Within DD-RSH-CAM, LaTaN2O (space group Pmc21) is found to have a computed energy band gap of 2.23 eV. As measured, LaTaN2O (monoclinic perovskite, C2/m) has a band gap of 1.95 eV (powder, UV-vis diffuse reflectance). Within r2SCAN+D3(BJ)+SOC, Cd<sub>2</sub>HgS<sub>2</sub>Te (space group P3m1) is found to have an E<sub>form</sub> of -0.55 eV per atom. Within MACE-MPA-0 (machine-learned potential), the titanium lead germanide Ti<sub>8</sub>PbGe<sub>3</sub> (space group Imm2) is found to have an E<sub>form</sub> of -0.41 eV per atom. Within r²SCAN, LiGeN (space group P6<sub>3</sub>mc) is found to have an average volume per atom of 12.0 Å³ per atom. Al<sub>6</sub>PAs<sub>5</sub> (space group P-4m2) (under an applied pressure of 1 GPa) was studied in r²SCAN, where its relative change in volume ΔV/V<sub>0</sub> equals -1.229 %. Within r²SCAN, elemental gallium (Ga) (space group Cmcm) (under an applied pressure of 12 GPa) is found to have an average volume per atom of 15.7 Å³ per atom. In the lab, Ga (Cmcm) at ambient pressure shows a volume of 18.68 Å³/atom (257 K, diffraction). Within rigid-ion Morse (force field), 2H-CuScO<sub>2</sub> (uniaxial strain ∥ [0001]: +1%) is found to have an average volume per atom of 12.8 Å³ per atom. When unstrained CuScO2 (P63/mmc) is measured, the volume is 12.74 Å³/atom (290 K, diffraction). Within LDA, ZrSeTe (space group P3m1) is found to have a D(E) averaged from about 0.4 eV below to about 0.4 eV above E<sub>F</sub> of 0.314 states/eV per atom. Within PBE0, the potassium lithium zinc selenide KLiZnSe<sub>2</sub> (space group I-4m2) (cell parameters taken from KLiZnS<sub>2</sub>) is found to have a computed E<sub>g</sub>^dir of 3.937 eV. the gold palladium tin antimonide AuPd<sub>2</sub>Sn<sub>2</sub>Sb (space group R-3m) (cell parameters taken from AuIn<sub>2</sub>Sn<sub>2</sub>Sb) was studied in GGA-PBEsol (remark: doubtful), where its D(E) averaged from about 0.2 eV below to about 0.2 eV above E<sub>F</sub> equals 0.578 states/eV per atom. Within HSE, MnFeB2 (space group Imm2) (remark: doubtful: a missing or small moment may come from starting with too little spin, or none) is found to have an E<sub>form</sub> of 0.50 eV per atom. CaYCu4 (space group F-43m) was studied in GGA-PBEsol (remark: without LO-TO splitting), where its highest Γ-point phonon frequency equals 216 cm⁻¹.